Calculated properties

InGaO3 (space group R-3) by DFT (LDA) -> calculated band gap 1.58 eV [experiment: InGaO3 (β-Ga2O3 type, C2/m): band gap 3.3 eV (approximate)]
BeZn₃S₄ (space group P4̄3m) by GW (G₀W₀@PBEsol) -> calculated band gap 3.76 eV
W₃GeSi₅ (space group C2) by DFT-PBE -> calculated band gap 0.00 eV
ZrSiS (space group P4/nmm), (100) surface, 5.3 Å film by hybrid DFT (HSE06) -> calculated band gap 0.00 eV [experiment: bulk ZrSiS (tetragonal layered, P4/nmm): band gap 0 eV (metallic, no gap)]
YAlGaN₃ (space group Cc) by DFT-PBEsol -> calculated band gap 2.31 eV
Si by PBE0 -> calculated band gap 1.89 eV [experiment: band gap 1.12 eV (diamond cubic, 300 K, absorptance spectroscopy with Tauc analysis)]
rock-salt ZrN, (110) face, 4.8 Å thick by AM05 -> calculated band gap 0.00 eV [experiment: bulk ZrN (NaCl type, Fm-3m): band gap 0 eV (a metal, no gap)]
ZrTiSn₂S₄Se₄, atomically thin sheet by WC -> calculated band gap 0.00 eV
NbW2SiGe5 (space group Cm), (010) surface, 9.3 Å film by DFT-PBEsol -> calculated band gap 0.00 eV
ordered Hf₀.₅Zr₀.₅O₂ (space group P2₁/m) by hybrid DFT (HSE06) -> calculated band gap 5.96 eV
m-Li₂ZrO₃ by DFT-PBE -> calculated band gap 3.92 eV [experiment: smallest direct gap 5.5 eV (powder, UV-vis diffuse reflectance)]
CdGa2Se4 (space group P-42m) by WC -> calculated band gap 0.97 eV [experiment: CdGa2Se4 (defect chalcopyrite, I-4): band gap 2.43 eV (298 K)]
HfZrSeS₂O₃, atomically thin sheet by HSEsol -> calculated band gap 1.98 eV
Pd₂GaSb (space group Pmn2₁) by DFT-PBE -> calculated band gap 0.00 eV
BaSrC₄N₄S₄ (space group C2) by DFT (LDA) -> calculated band gap 3.59 eV
Ga3As2Sb (space group Imm2), (100) surface, 4.1 Å film by DFT-PBEsol -> calculated band gap 1.29 eV
GaAlS₃ (space group R3c) by DFT-PBEsol -> calculated band gap 1.61 eV
rock-salt NaBr (space group Fm-3m), (110) surface, 6.3 Å film by hybrid DFT (HSE06) -> calculated band gap 4.58 eV [experiment: bulk NaBr (NaCl structure, Fm-3m): band gap 7.5 eV]
ZrTiGe2Si2 (space group C2) by TPSS -> calculated band gap 0.00 eV
SnGeSTe (space group R3m), (112̄0) face, 6.2 Å thick by HSE06@PBE -> calculated band gap 0.77 eV
LaNbO4 (space group I41/a), (001) surface, 5.7 Å film by PBE0@PBE -> calculated band gap 6.96 eV [experiment: bulk LaNbO4 (monoclinic fergusonite, C2/c): band gap 4.35 eV (powder, UV-vis diffuse reflectance)]
AlBCO (space group P3m1) by DFT (r2SCAN) -> calculated band gap 1.64 eV
rhombohedral graphite (C) (space group R3̄m), atomically thin sheet, 2L by rSCAN -> calculated band gap 0.00 eV [experiment: C (graphene): band gap 0.5 eV (monolayer, film, epitaxial layer periodically bonded to SiC substrate, grown at 1360 C; not free-standing graphene, angle-resolved photoemission)]
arsenopyrite-type RuSbS, (001) face, 5.7 Å thick by hybrid DFT (HSE06) -> calculated band gap 0.00 eV